Calculated properties

| Crystal | Symmetry | Case | experimental value | Functional | Remark | Result |
|---|---|---|---|---|---|---|
| Fe2Co3Ni3 | #115 | - | - | SCAN | - | net magnetic moment μ 1.63 μ_B/atom |
| SnSiO4 | #5 | -3% biaxial strain in the (001) plane, other dimensions held | - | DFT (PBE) | doubtful | reciprocal of the direction-averaged inverse hole effective mass 6.293 m_e |
| SrPbTi2O6 | Amm2 | - | Pb0.5Sr0.5TiO3 (alloy): optical gap = 3.55 eV (film) | BLYP | - | calculated E_gap 1.77 eV |
| In3GaO6 | #146 | +3.38% shear strain between [0001] and [11-20] | - | DFT (PBE) | doubtful | reciprocal of the direction-averaged inverse hole effective mass 1.710 m_e |
| zincblende CuO | - | - | CuO (C2/c): volume = 10.13 Å³/atom (diffraction) | DFT (PBE) | - | atomic volume 11.7 Å^3/atom |
| Tl | P63/mmc | +0.5% biaxial strain in the (0001) plane | - | PET-OMAD-S (machine-learned potential) | - | lowest optical-branch frequency at the BZ center (negative for an imaginary mode) 26.64 cm⁻¹ |
| IrRhCo2 | #166 | - | - | DFT (PBEsol) | - | density of states within about 0.2 eV of the Fermi energy 1.440 states/eV per atom; average Fermi velocity 3.534 10⁵ m/s; near-EF spin polarization -11.71 %; max. atomic spin moment ms 1.511 μ_B |
| InGaSc2N4 | #160 | +3% biaxial strain in the (0001) plane | - | DFT (PBE) | - | reciprocal of the direction-averaged inverse hole effective mass 0.535 m_e; strain energy 20.31 meV/atom; mean in-plane stress σ∥ (positive = tensile) 7.414 GPa |
| Nd2ZnVO6 | #123 | - | - | DFT (PBEsol) | - | atomic volume 11.4 Å^3/atom |
| VSnSe4 | P-3m1 | -2% uniaxial strain along [11-20] | - | PBE+D3(BJ) | - | net magnetic moment μ 0.19 μ_B/atom |
| DyV2Ni10 | #71 | - | - | DFT (PBE) | - | atomic volume 12.3 Å^3/atom |
| Co2ZrSn2 | #139 | - | - | DFT (PBEsol) | - | DOS(EF) 0.743 states/eV per atom |
| Sc3RhC4 | Immm | - | - | r²SCAN+rVV10 | - | density of states within about 0.2 eV of the Fermi energy 0.305 states/eV per atom |
| empressite (AgTe) | - | -2.4% biaxial strain in the (001) plane | - | DFT (PBE) | - | d_max from Te to its first coordination shell 3.361 angstrom; strain along the (001) plane normal 3.188 % |
| Cd2HgTe3 | #119 | - | - | HSE06@PBE | - | calculated E_gap 0.89 eV |
| Sr2MoCrO6 | P4/mmm | +1% biaxial strain in the (001) plane | - | DFT (PBE) | not the ground state | net magnetic moment μ 0.21 μ_B/atom |